r²SCAN+rVV10 run on Ba₂GeTe₂Se₂ in P2₁/m, #11 finished: density = 5.32 g/cm³, energy above competing phases = -10 meV/atom, cohesive energy = 4.14 eV/atom
hybrid DFT (HSE06) run on Ti3O3N2 in Cmcm finished: lattice thermal conductivity along a at 300 K by the Boltzmann equation in HSE06 = 10.84 W/(m K), lattice thermal conductivity along b at 300 K by the Boltzmann equation in HSE06 = 9.10 W/(m K), lattice thermal conductivity along c at 300 K by the Boltzmann equation in HSE06 = 11.09 W/(m K), free path beyond which half of the heat is carried at 300 K by the Boltzmann equation in HSE06 = 59.0 nm, mean lattice thermal conductivity with one isotope of each element at 300 K by the Boltzmann equation in HSE06 = 10.38 W/(m K), share of the heat-carrying phonons' scattering that is by four-phonon collisions at 300 K by the Boltzmann equation in HSE06 = 7.5 %
DFT (r2SCAN) run on Zr5Pb3O in P63/mcm finished: density = 9.84 g/cm³, energy above competing phases = 39 meV/atom, cohesive energy = 5.32 eV/atom, states at Fermi level = 0.60 per eV per atom
Boltzmann equation in r²SCAN run on K₂Mg₂O₃ in P2₁/c, #14 finished: share of the lattice thermal conductivity that is tunnelling between modes at 300 K by the Boltzmann equation in r2SCAN = 7.72 %, ratio of the best direction's lattice thermal conductivity to the worst's at 300 K by the Boltzmann equation in r2SCAN = 1.30, lattice thermal conductivity in its worst direction at 300 K by the Boltzmann equation in r2SCAN = 4.94 W/(m K), mean width of the phonons, as a share of their frequency, at 300 K by the Boltzmann equation in r2SCAN = 1.80 %, mean lattice thermal conductivity in r2SCAN at 300 K = 5.45 W/(m K)
linear response in r²SCAN run on Mo3B2 in P4/mbm finished: electron-phonon coupling λ = 0.666
r²SCANh run on Th₂N₂Te in I4/mmm, #139 finished: volume = 22.1 Å³/atom; vs lab value: volume = 21.81 Å³/atom (diffraction)
r²SCAN+DMFT at 600 K with no U on the anions run on Li2Cr2(PO4)3 in P-1 finished: weight of the conductivity under 0.5 eV by DMFT, as a share of the bands' = 2 %, daylight transmittance of a metal's 10 nm film by DMFT = 92 %, solar absorptance of a metal's flat surface by DMFT = 90 %, absorption coefficient at 633 nm by DMFT = 1.1 per μm, reflectance at 633 nm by DMFT = 11 %, gap of the paramagnet in DMFT's optics = 0.0 eV
DFT (r2SCAN) run on Zr₂ZnIn₃ in I4̄m2, #119, spin-orbit: if heavy finished: logarithmic mean energy of the phonons that couple in r2SCAN, with any correction for spin-orbit coupling = 14.2 meV, product of λ and the phonons' mean square energy = 71.7 meV²
DFT (r2SCAN) run on MgAs₂O₆ (101̄2) surface in P3̄1m, #162 finished: surface energy = 0.92 J/m2
r²SCAN+rVV10 run on Cd₃AsCl₃ in Pnma, #62 finished: density = 4.61 g/cm³, energy above competing phases = 11 meV/atom, cohesive energy = 2.53 eV/atom
Boltzmann transport at a constant relaxation time (r²SCAN's bands fitted to HSE06's, with spin-orbit coupling) run on La₂MgNiO₆ in R3̄, #148, temperature: 600, bands: hse06, doping: 19 finished: Seebeck coefficient with 10¹⁹ holes per cm³ at 600 K from the bands alone = 529 μV/K, conductivity mass with 10¹⁹ holes per cm³ at 600 K = 2.61 mₑ, complexity factor with 10¹⁹ holes per cm³ at 600 K = 1.3, peak power factor with holes at 600 K for 10 fs = 30.9 μW/(cm K²), peak power factor with holes at 600 K for 10 fs along the best axis = 41.3 μW/(cm K²), ratio of the best axis's peak power factor with holes at 600 K to the worst axis's at that doping = 1.6
DFT (r2SCAN) run on Nb₅GaB₂ in I4/mcm, #140 finished: bulk modulus = 207 GPa
HSE06+D3 run on InGeSe in R-3m finished: lattice thermal conductivity along a at 300 K by the Boltzmann equation in HSE06 = 16.66 W/(m K), lattice thermal conductivity along b at 300 K by the Boltzmann equation in HSE06 = 16.66 W/(m K), lattice thermal conductivity along c at 300 K by the Boltzmann equation in HSE06 = 2.76 W/(m K), share of the heat-carrying phonons' scattering that is by four-phonon collisions at 300 K by the Boltzmann equation in HSE06 = 13.5 %, lattice thermal conductivity in its best direction at 300 K by the Boltzmann equation in HSE06 = 16.66 W/(m K), free path beyond which half of the heat is carried at 300 K by the Boltzmann equation in HSE06 = 88.7 nm
DFT (r2SCAN) run on BaBe₂Si₂O₇ in Pmn2₁, #31 finished: bulk modulus = 93 GPa
r²SCAN, from the optical spectrum run on CaCu₂ in Fd3̄m, #227 finished: plasma energy of the free electrons = 4.43 eV
evGW0 run on half-Heusler LiMgSb in F4̄3m, #216 finished: computed band gap = 2.20 eV
r²SCAN with independent particles and HSE06's gap run on Ag₂Al₂TeSe₃ in C2, #5 finished: spread of the onset of absorption between polarisations = 0.32 eV, electronic permittivity by independent particles = 6.30, limiting solar efficiency of a film 500 nm thick = 14.6 %, absorption coefficient at 589 nm = 0.00 per μm
r²SCAN+rVV10 run on zinc cyanamide in I4̄m2, #119 finished: density = 3.42 g/cm³, energy above competing phases = 5 meV/atom, cohesive energy = 4.91 eV/atom
DFT (r2SCAN) run on LuCuO₂ (101̄0) surface in P6₃/mmc, #194 finished: ionization energy = 4.88 eV
r²SCAN, for the best-conducting or the mean polarisation run on BiNi2O4 in Fd-3m (remark: above a zero of ε1 at 0.64 eV that is too damped to count) finished: energy of the lowest plasmon for the best-conducting or the mean polarisation = 17.97 eV
HSE06+D3 run on Sn(SO4)2 in C2/c, temperature: 300 finished: lattice thermal conductivity in its best direction at 300 K by the Boltzmann equation in HSE06 = 2.40 W/(m K), mean lattice thermal conductivity with one isotope of each element at 300 K by the Boltzmann equation in HSE06 = 1.24 W/(m K), share of the heat-carrying phonons' scattering that is by four-phonon collisions at 300 K by the Boltzmann equation in HSE06 = 24.4 %, free path beyond which half of the heat is carried at 300 K by the Boltzmann equation in HSE06 = 8.7 nm
r²SCAN+rVV10 run on TmCu2Ge2 in I4/mmm finished: density = 9.11 g/cm³, energy above competing phases = -16 meV/atom, states at Fermi level = 0.19 per eV per atom
DFT (r2SCAN) run on ZrFe₃Si₂ (401) surface in C2/m, #12 finished: surface energy = 2.00 J/m2
DFT (r2SCAN) run on Ba₂Tl₃Sn in Cm, #8 finished: net moment = 0.00 μB/atom
DFT (r2SCAN) run on InGa2AlO6 in Pna21, (011) surface finished: surface energy = 1.17 J/m2
DFT (r2SCAN) run on Li2Cu7Ga3 in I4/mmm finished: energy of formation = -0.16 eV/atom
DFT (r2SCAN) run on zinc oxide finished: electronic permittivity = 4.37, lowest optical vibration at Γ = 92 cm⁻¹, highest vibration at Γ, with the longitudinal shift = 566 cm⁻¹, mean frequency of the polar vibrations = 389 cm⁻¹; vs lab value: electronic permittivity = 3.7
DFT (r2SCAN) run on brizziite (sodium antimonate) finished: lattice thermal conductivity along a at 300 K by the Boltzmann equation in r2SCAN = 11.99 W/(m K), lattice thermal conductivity along b at 300 K by the Boltzmann equation in r2SCAN = 11.99 W/(m K), lattice thermal conductivity along c at 300 K by the Boltzmann equation in r2SCAN = 3.14 W/(m K), free path beyond which half of the heat is carried at 300 K by the Boltzmann equation in r2SCAN = 40.6 nm, mean lattice thermal conductivity with one isotope of each element at 300 K by the Boltzmann equation in r2SCAN = 9.07 W/(m K), share of the heat-carrying phonons' scattering that is by four-phonon collisions at 300 K by the Boltzmann equation in r2SCAN = 7.2 %
DFT (r2SCAN) run on FeCo8 in I4/mmm, (411) surface finished: surface energy = 2.64 J/m2
r²SCAN+rVV10 run on tin selenohypodiphosphate in Pc, #7 finished: lattice thermal conductivity along a at 300 K by the Boltzmann equation in r2SCAN = 0.66 W/(m K), lattice thermal conductivity along b at 300 K by the Boltzmann equation in r2SCAN = 0.52 W/(m K), lattice thermal conductivity along c at 300 K by the Boltzmann equation in r2SCAN = 0.61 W/(m K), free path beyond which half of the heat is carried at 300 K by the Boltzmann equation in r2SCAN = 20.9 nm, mean lattice thermal conductivity with one isotope of each element at 300 K by the Boltzmann equation in r2SCAN = 0.60 W/(m K), share of the heat-carrying phonons' scattering that is by four-phonon collisions at 300 K by the Boltzmann equation in r2SCAN = 9.9 %
HSE06, on the structure from r²SCAN+U run on CuAs2O6 in C2/m finished: electronic permittivity = 3.92
DFT (r2SCAN) run on Li₃Nb₁₂O₃₁ in Pm, #6 finished: largest atomic moment = 0.18 μB, magnetisation = 0.00 T, lead of parallel spins over the best other order = -77 meV per magnetic atom